MoRhP (molybdenum rhodium phosphide) in P-62m; MACE-MPA-0 (machine-learned potential); lowest optical phonon at the zone centre (negative if imaginary) 88.97 cm⁻¹
Ta2Nb2C3 (tantalum niobium carbide) in R3m; GGA-PBEsol; calculated band gap 0.00 eV
S3SiTl in P-31m; r2SCAN+D4; hole mass (harmonic mean over directions) 1.300 m_e
BrCs2IO8 in I-4m2; r²SCAN; volume 21.2 Å³ per atom
LiAgS in Cmme; PET-OMat-S+D3(BJ) (machine-learned potential) (remark: without LO-TO splitting); highest zone-center phonon frequency 418 cm⁻¹
BaMgGa in P4/nmm; MACE-MPA-0 (machine-learned potential); lowest optical phonon at the zone centre (negative if imaginary) 61.57 cm⁻¹
CGe2Sn3 in I-4m2; SevenNet-0 (machine-learned potential) (remark: doubtful: it relaxed to a cell whose proportions differ from the given one's by over 8%); elastic constant C44 11.72 GPa; Poisson's ratio (Hill average) 0.412; Vickers hardness (empirical estimate) 1.683 GPa; longitudinal speed of sound in a polycrystal 3.584 km/s; transverse speed of sound in a polycrystal 1.383 km/s; elastic Debye temperature 161.0 K
Rb2PtSe2 in Immm, +2.4% biaxial strain in the (100) plane; GGA-PBEsol (remark: without LO-TO splitting); highest zone-center phonon frequency 218 cm⁻¹
Cs5H3F2 in C2/m, +2.4% biaxial strain in the (001) plane; r²SCAN; longest distance from Cs to its first shell of neighbours 3.202 Å; strain normal to the (001) plane -1.638 %
Ta-Nb-Mn-Fe compound Ta4Nb4MnFe in Cmmm; r2SCAN+rVV10; density of states within about 0.4 eV of the Fermi level 0.756 states/eV per atom
Pb2Se5Sn4Te in P3m1; MACE-MPA-0 (machine-learned potential); shear modulus (Hill average) 19.14 GPa; Young's modulus (Hill average) 49.81 GPa; elastic constant C11 68.81 GPa; elastic constant C12 25.60 GPa; elastic constant C13 33.83 GPa; elastic constant C33 52.58 GPa
KInSe2 (potassium indium selenide) in P-3m1, constrained to the KScSe2 lattice; HSE; calculated band gap 2.16 eV [measured: KInSe2 (C2/c): optical gap 2.71 eV (at an unstated temperature, from a Tauc plot of absorption, on a film)]
Ca4Cl5P in C2/m, -2% [100] uniaxial strain; r²SCAN; lattice constant a 17.14 Å; lattice constant b 4.116 Å; lattice constant c 7.987 Å; density 2.253 g/cm³; mean distance to the nearest neighbour 2.767 Å; shortest distance from Ca to its first shell of neighbours 2.724 Å
Zr2LiS4 (zirconium lithium sulfide) in P2/m; GGA-PBEsol; calculated band gap 0.00 eV
zinc silicate in I-42m, -0.5% [001] uniaxial strain; r²SCAN; volume 12.3 Å³ per atom [measured: unstrained Zn2SiO4 (R-3): volume 12.52 Å³/atom (diffraction)]
ZrTe2 in C2/m; PET-OMAD-S (machine-learned potential); volume 29.0 Å³ per atom
CoTaO3 (cobalt tantalum oxide) in R-3; PET-OMat-S (machine-learned potential) (remark: without LO-TO splitting); highest zone-center phonon frequency 654 cm⁻¹
Ti-Pd compound Ti5Pd in Cmmm; r²SCAN; volume 16.5 Å³ per atom
boron monosulfide in Fmm2; vdW-DF3-opt1; volume 13.8 Å³ per atom
Al2CaSSe3 in Ccc2; HSE; calculated band gap 4.10 eV
Rb3TlCl4 (rubidium thallium chloride) in I4/mmm; PET-OMat-S+D3(BJ) (machine-learned potential); volume 35.0 Å³ per atom
NaCu3TiS4 (sodium copper titanium sulfide) in P-43m; GGA-PBEsol; calculated smallest direct gap 2.036 eV
Cl4SSc4Se3 in Fmm2, (001)-plane biaxial strain: +2%, cell clamped out of plane; LAK; calculated smallest direct gap 2.281 eV
AsSeCl in P3m1, +1.5% biaxial strain in the (0001) plane; DFT-LDA; calculated band gap 0.88 eV